Computed values

Hf₂TiSiO₈ (P2/m), pressurized to 3 GPa by MS-B86bl -> theoretical direct band gap 2.542 eV
MgCN₂ (magnesium carbodiimide) (I4̄2d) by LDA -> theoretical E_gap 3.96 eV
C₁₈H₁₀Cl₂O₂S₂ (P1̄), pressurized to 3 GPa by r2SCAN+D4 -> theoretical E_gap 1.28 eV; vs observed: C18H10Cl2O2S2 (P-1) at ambient pressure: optical gap 2.08 eV (295 K, optical spectroscopy)
B₃AlN₃As (Pmm2) by r2SCAN -> near-Fermi-level density of states (DOS, window half-width ≈ 0.2 eV) 0.083 states/eV per atom
K₂TeCl₄I₂ (I4/m) by PET-OMat-S (machine-learned potential) -> cell volume per atom 37.8 Å³ per atom
Co₃PtN (P4̄m2) by mBEEF (remark: not the ground state) -> theoretical E_gap 0.00 eV
In₂Al₃PAs₄ (Imm2) by WC -> average electron effective mass 0.08 m0
In₃Ga₅Se₅S₃ (P3m1), pressurized to 2 GPa by HSE06+D3 -> cell volume per atom 24.0 Å³ per atom
ZnLa₂PbO₆ (R3̄) by PBEsol -> average electron effective mass 0.63 m0
rhombohedral samarium oxide fluoride by PBEsol -> cell volume per atom 13.9 Å³ per atom
LuCu₅ (P6/mmm) by WC (remark: doubtful: it includes the strain energy of another functional's geometry) -> enthalpy of formation -0.18 eV per atom; vs observed: LuCu5 (F-43m): formation enthalpy -113 kJ/mol, or -0.195 eV per atom (give or take 0.02, by direct synthesis calorimetry)
Ti5Ta (Amm2) by PBEsol -> cell volume per atom 16.9 Å³ per atom